compound & symmetry & theory & mean atomic volume at room temperature from the PBEsol functional with lattice vibrations [A^3/atom] & expt. \\
\hline
BaCa & Pm3̄m & PBEsol, at 300 K with vibrations & 50.46 & - \\
MgPd₃H & Pm3̄m & PBEsol, at 300 K with vibrations & 12.73 & - \\
ZnGa₃As₄ & P4̄3m & PBEsol, at 300 K with vibrations & 22.58 & - \\
SrAu4In2 & I4/mmm & PBEsol, at 300 K with vibrations & 21.37 & - \\
NdRh3B & Pm-3m & PBEsol, at 300 K with vibrations & 14.96 & volume 14.92 Å³/atom (diffraction) \\
Y₂CO & R3̄m & PBEsol, at 300 K with vibrations & 15.07 & - \\
OsBeGe & I4mm & PBEsol, at 300 K with vibrations & 12.13 & - \\
Si₈BAs & P1 & PBEsol, at 300 K with vibrations & 18.52 & - \\